Simulation summary

| Compound | Symmetry | System | Theory | Remark | Result | experiment |
|---|---|---|---|---|---|---|
| ordered Mg₀.₅Hg₀.₅O | C2/c, No. 15 | - | DFT (PBEsol) | - | calculated bandgap energy 2.0 eV | - |
| SrPb₄Se₅ | Immm, No. 71 | fixed SrSn₄Se₅ cell | DFT (PBEsol) | - | calculated bandgap energy 0.7 eV | - |
| α-VIr | Cmmm, No. 65 | uniaxially strained by +2.4% along [010] | PET-OMat-S (machine-learned potential) | - | atomic volume 14 A^3/atom | unstrained VIr (Cmmm): volume = 13.67 Å³/atom (diffraction) |
| RbCs2OCl | P4/mbm | - | r2SCAN meta-GGA | - | atomic volume 35 A^3/atom | - |
| ScNb₂Al | P4/mmm, No. 123 | - | PBEsol+DMFT | - | calculated bandgap energy 0.0 eV | - |
| ordered Ge₀.₅Si₀.₅C | P4̄m2, No. 115 | - | GW (G₀W₀@r²SCAN) | - | calculated minimum vertical band gap 2.772 eV | - |
| HfZnAl₂ | I4/mmm, No. 139 | - | HSE06 hybrid DFT | - | N(E) within ~0.2 eV of EF 0.512 states/eV per atom; average band velocity magnitude at EF 6.103 10⁵ m/s | - |
| InGa₂P₃ | I4̄m2, No. 119 | - | GFN1-xTB (tight binding) | - | atomic volume 23 A^3/atom | - |
| KRhO₂ | Fd3̄m, No. 227 | - | HSE06 hybrid DFT | - | calculated minimum vertical band gap 3.307 eV | - |
| Ag2CuSn | P4/mmm | - | DFT-LDA | - | N(E) within ~0.2 eV of EF 0.284 states/eV per atom; average band velocity magnitude at EF 11.36 10⁵ m/s | - |
| Li2PbSe3 | Imm2 | - | r2SCAN meta-GGA | without LO-TO splitting | highest Γ-point phonon frequency 356 cm^-1 | - |
| MgHfO3 | R3c | - | rSCAN | - | ΔEf -3.6 eV per atom | - |